Within r2SCAN, ScHfN₂(112̄0) [R3̄m] (6.3-Å-thick slab) is found to have a mean distance to the nearest neighbour of 2.090 Å, a distance between the film's outermost nuclei of 4.639 Å and a shortest distance between two atoms of 2.068 Å.
Within r2SCAN, the (010) surface of Rh5Cu [C2/m] (5.6 Å film) is found to have a density of states within about 0.2 eV of the Fermi level of 1.702 states/eV per atom.
Within SevenNet-0 (machine-learned potential), substitutional bismuth on the arsenic site (BiAs) in Ga₃PAsSb [P4̄m2] (1-in-4 replacement) is found to have a substitution energy of 1.04 eV.
Within r2SCAN, substitutional lanthanum on the barium site (LaBa) in BaAu₂O₂ [Fddd] (1-in-6 replacement) is found to have a substitution energy of 0.34 eV.
Ti₄AlGeN₂ [P6̄m2] was studied in r2SCAN, where its formation energy equals -1.30 eV/atom.
Within HSE12s, HfFe₅ [F4̄3m] is found to have a volume of 14.5 Å³/atom.
Within TPSSh, substitutional magnesium on the lead site (MgPb) in PbSe₂ [I4/mcm] (1-in-8 replacement) is found to have a calculated widest gap near the Fermi level of 0.411 eV and a calculated gap between filled and empty levels of 0.411 eV.
La₂GaAl₄Si [Amm2] was studied in HSE06, where its calculated band gap equals 0.00 eV.
A neutral Cu vacancy in LaNi3Cu2 [P6/mmm] (36-atom cell) was studied in HSE12s, where its density of states within about 0.4 eV of the Fermi level equals 0.351 states/eV per atom.
InGaAl3Sb5 [Cm] was studied in BEEF-vdW (remark: doubtful: it includes the strain energy of another functional's geometry), where its formation energy equals -0.13 eV/atom.
Sb substituting for Se (3-fold site) in a sheet of ZrSe3 (16.7% Sb) was studied in r2SCAN, where its lattice constant a equals 3.699 Å, its lattice constant b equals 5.469 Å, its height between the outermost atoms equals 6.847 Å, its mean distance from the doped site to its nearest neighbour equals 2.626 Å and its change in area per atom equals -2.397 %.
Within PET-OMAD-S (machine-learned potential), MgZn₃W₄N₈ [C2/m] is found to have a bulk modulus of 267 GPa.
Substitutional rhodium on the silver site (RhAg) in 3R-AgAlO₂ (1-in-7 replacement) was studied in PBEsol (remark: doubtful), where its net spin moment of the cell equals 0.125 μB and its largest spin moment on one atom equals 0.106 μB.
Within r2SCAN, substitutional germanium on the silicon site (GeSi) (next to 4 Ni, 2 Rh and 4 Si) in RhNiSi₂ [P4mm] (1-in-16 replacement) is found to have a lattice constant a of 3.186 Å, a lattice constant c of 4.920 Å, a mean distance from the doped site to its 10 nearest neighbours of 2.577 Å and a change in volume per atom of 0.771 %.
ThCr2Si2-type NdCo₂P₂ was studied in r2SCAN+SOC, where its net magnetic moment equals 0.94 μB/atom.
Within r2SCAN, substitutional antimony on the cadmium site (SbCd) (site 4 of 4) in Cd₄Zn₃Te₇ [Imm2] (1-in-8 replacement) is found to have a net spin moment of the cell of 1 μB and a largest spin moment on one atom of 0.369 μB.
Within PET-OMat-S (machine-learned potential), V2MoAl [P42/mmc] is found to have a formation energy of -0.18 eV/atom.
Within LDA, the (100) surface of TaRuCo2 [I4/mmm] (7.4 Å film) (remark: doubtful: it includes the strain energy of another functional's geometry) is found to have a surface energy of 3.58 J/m2.
Cd₂HgSe₂Te [Imm2] was studied in BEEF-vdW, where its calculated gap between filled and empty levels equals 0.019 eV.
The neutral potassium vacancy (VK) in KBiS₂ [P3̄m1] (36-atom simulation cell) was studied in HSE06, where its calculated widest gap near the Fermi level equals 1.873 eV and its calculated gap between filled and empty levels equals 0.000 eV. Measurements on undoped KBiS2 (R-3m) find a band gap of 1.55 eV (powder, diffuse reflectance).
Within r2SCAN, substitutional antimony on the phosphorus site (SbP) in FeCoPd₂P₂ [P4̄m2] (1-in-8 replacement) is found to have a density of states within about 0.4 eV of the Fermi level of 0.583 states/eV per atom.
Within OFR2, MgAg₃Ga₃ [R3̄] is found to have a density of states within about 0.4 eV of the Fermi level of 0.244 states/eV per atom.
Within LAK, Ag₂SiS₃(100) [Cmc2₁] (17.1-Å-thick slab) is found to have an ionization energy of 5.92 eV.
Within r2SCAN+D3(BJ), the neutral bromine vacancy (VBr) in HfBr₂I₂ [P2/c] (30-atom simulation cell, with respect to the elemental phases) is found to have a formation energy of 3.26 eV.
Within r2SCAN+D3(BJ), MgZn₃S₄(010) [Cm] (5.8-Å-thick slab) (remark: doubtful: it includes the strain energy of another functional's geometry) is found to have a surface energy of 0.69 J/m2.
Within r2SCAN+SOC, CaRhBi₂(100) [P4/nmm] (9.0-Å-thick slab) is found to have a density of states within about 0.2 eV of the Fermi level of 0.395 states/eV per atom.
Hf₂MoPd [Fm3̄m] was studied in PET-MAD-S 1.6 (machine-learned potential) (remark: without LO-TO splitting), where its highest zone-center phonon frequency equals 181 cm-1.
Within PBEsol, ScZrTaO6 [P42nm] is found to have a formation energy of -3.31 eV/atom.
Within r2SCAN, BaPb3Ti2Nb2O12 [I4mm] is found to have a volume of 13.0 Å³/atom.
Within LDA, the (010) surface of Sr5N2S2 [C2/m] (7.3 Å film) is found to have an ionization energy of 2.43 eV.
HfTiMoNi(110) [F4̄3m] (6.6-Å-thick slab) was studied in HSE06, where its work function equals 4.36 eV.
Within HSE06, the neutral gallium vacancy (VGa) (site 2 of 3) in InGa₃As₄ [P3m1] (32-atom simulation cell) is found to have a calculated widest gap near the Fermi level of 0.564 eV and a calculated gap between filled and empty levels of 0.000 eV. In experiments on In0.25Ga0.75As (alloy, F-43m), the band gap is 1.18 eV (film, strained on GaAs, optical measurement).